First-principles data

r2SCAN+D3(BJ) predicts that brucite H2MgO2 has an a-axis lattice constant of 3.118 Å, a c-axis lattice parameter of 4.575 Å, a crystal density of 2.515 g cm⁻³, an average nearest-neighbor distance of 1.186 Å and an average interlayer distance d of 4.575 Å. In experiments on H2MgO2 (P-3m1), a = 3.15, c = 4.783 Å (brucite, trigonal, 300 K, synchrotron powder X-ray diffraction) and the density is 2.36 g/cm³ (hexagonal, 298 K).